Calculated properties

Within DFT (PBEsol), a neutral Ga vacancy (V<sub>Ga</sub>) (next to 3 As and 1 Sb) in Ga<sub>2</sub>B<sub>4</sub>As<sub>3</sub>Sb<sub>3</sub> (P3m1) (36-atom cell, μ<sub>i</sub> = μ<sub>i</sub>(pure element)) (remark: doubtful) is found to have a formation energy E<sub>f</sub> of 1.37 eV. Within PET-OMat-S (machine-learned potential), V<sub>4</sub>CuTe<sub>8</sub> (F-43m) is found to have a longitudinal wave velocity of the polycrystalline aggregate of 3.513 km s⁻¹, an aggregate shear-wave velocity V<sub>S</sub> of 2.046 km s⁻¹ and a Debye temperature derived from elastic moduli of 230.2 K. A neutral Ge vacancy (V<sub>Ge</sub>) (site 3 of 3) in Ge<sub>5</sub>Si<sub>2</sub>C (Cmm2) (32-atom simulation cell) was studied in DFT (PBEsol), where its mean density of states in a window of roughly ±0.4 eV centred on E<sub>F</sub> equals 0.275 states/eV per atom. Within DFT (PBEsol), Cs<sub>2</sub>AgBiCl<sub>6</sub> (I4/m) is found to have a V/N of 30.4 Å³ per atom. Measurements on Cs2AgBiCl6 (Fm-3m) find a volume of 31.43 Å³/atom (293 K, diffraction). Y3Ru2Ge4 (C2/m) was studied in PET-MAD-S 1.6 (machine-learned potential), where its bulk modulus B<sub>0</sub> equals 96 GPa. Within DFT (PBEsol), the (110) facet of ordered Ga<sub>0.7</sub>Al<sub>0.3</sub> (C2/m) (3.8 Å thick) is found to have a surface energy σ of 0.82 J/m². Within r2SCAN meta-GGA, a neutral Au-on-Zn antisite (Au<sub>Zn</sub>) in Y<sub>2</sub>AuZn (P4/mmm) (32-atom simulation cell) is found to have a mean density of states in a window of roughly ±0.4 eV centred on E<sub>F</sub> of 0.603 states/eV per atom. A Te-on-Se substitution (Te<sub>Se</sub>) in Sb<sub>3</sub>Se<sub>2</sub> (R-3m) (sublattice concentration 1/14) was studied in r2SCAN+D3(BJ), where its cell parameter a equals 4.084 Å, its c-axis length equals 29.08 Å, its average of the 3 shortest interatomic distances from the doping site equals 3.064 Å and its volumetric strain based on volume per atom equals 1.159 %. Within GAM, MnPSe<sub>4</sub> (C2/m) is found to have a mean density of states in a window of roughly ±0.2 eV centred on E<sub>F</sub> of 0.352 states/eV per atom, an electron spin polarization in an energy window around E<sub>F</sub> of 12.30 % and a max. atomic spin moment m<sub>s</sub> of 3.272 Bohr magnetons. Within HSE06 hybrid DFT, BaEu<sub>2</sub>NiO<sub>5</sub> (Immm) is found to have a net magnetization of 1.56 Bohr magnetons per atom. The (001) facet of RbZnI<sub>3</sub> (C2/m) (11.7 Å thick) was studied in HSEsol, where its computed minimum direct band gap equals 4.389 eV. famatinite-type Cu<sub>3</sub>AsSe<sub>4</sub> was studied in optPBE-vdW, where its mean density of states in a window of roughly ±0.4 eV centred on E<sub>F</sub> equals 0.496 states/eV per atom. Within r2SCAN+SOC, ordered K<sub>2.5</sub>Rb<sub>1.5</sub>ThSe<sub>4</sub> (P1) (remark: doubtful: it includes the strain energy of another functional's geometry) is found to have an excess enthalpy over a mechanical mixture of C2/m K<sub>4</sub>ThSe<sub>4</sub> and C2/m Rb<sub>4</sub>ThSe<sub>4</sub> of 3.767 meV/atom. Within AM05, Nb substituting for Ga in chalcopyrite CuGaSe2 (I-42d) (1 in 10) (remark: doubtful) is found to have a computed largest energy gap near the Fermi level of 0.225 eV. Experimentally, undoped CuGaSe2 (chalcopyrite, I-42d) has a band gap of 1.68 eV. Pu2ZnGa3 (R-3m) was studied in PET-OMat-S (machine-learned potential), where its bulk modulus B<sub>0</sub> equals 67 GPa. Within TASK, an As-on-S substitution (As<sub>S</sub>) in γ-Ag<sub>3</sub>SI (sublattice concentration 1/7) is found to have a computed largest energy gap near the Fermi level of 1.176 eV and a computed E<sub>gap</sub> (HOMO-LUMO) of 0.000 eV. As measured, undoped Ag3SI (β, Pm-3m) has an optical gap of 1.11 eV (298 K, annealed, photoacoustic spectroscopy). The (010) surface of RaS2 (C2/c) (7.2 Å film) was studied in DFT (PBEsol), where its valence band maximum below the vacuum level equals 3.50 eV. Within r2SCAN meta-GGA, the (0001) surface of Ag8Cu (P-31m) (6.9 Å film) is found to have a computed bandgap energy of 0.00 eV. Within HISS, the (11-20) facet of Pd<sub>2</sub>NiAu (R-3m) (9.6 Å thick) (remark: doubtful: the cells may be in different spin or electronic states, so their differences needn't come from the stated change) is found to have a mean density of states in a window of roughly ±0.2 eV centred on E<sub>F</sub> of 0.272 states/eV per atom, an electron spin polarization in an energy window around E<sub>F</sub> of -21.74 % and a max. atomic spin moment m<sub>s</sub> of 1.516 Bohr magnetons. CoAl<sub>3</sub> (P4<sub>2</sub>/mnm) was studied in PET-OMat-S (machine-learned potential), where its formation energy from the elements equals -0.39 eV per atom. In the lab, CoAl3 (phase not stated) shows a formation enthalpy of -36.4 kcal/mol (298 K). The (001) facet of rock-salt TaC (6.7 Å thick) was studied in DFT-LDA, where its work function Φ equals 3.93 eV. When the (001) surface of TaC (Fm-3m) is measured, the work function is 4.3 eV ((001) face, experiment quoted from Aizawa). A (0001) film of V3Ru2Fe2 (about 12 Å thick (on the ordered crystal's own axes)) was studied in DFT (PBEsol) (remark: doubtful), where its mean density of states in a window of roughly ±0.2 eV centred on E<sub>F</sub> equals 1.064 states/eV per atom, its electron spin polarization in an energy window around E<sub>F</sub> equals -18.11 % and its max. atomic spin moment m<sub>s</sub> equals 1.954 Bohr magnetons. Within WC, the (110) facet of CsBaIrH<sub>6</sub> (F-43m) (11.7 Å thick) is found to have a valence band maximum below the vacuum level of 4.05 eV. Within SG4, the (11-20) surface of K2MgCoH6 (P-3m1) (8.6 Å film) is found to have a mean density of states in a window of roughly ±0.2 eV centred on E<sub>F</sub> of 0.331 states/eV per atom.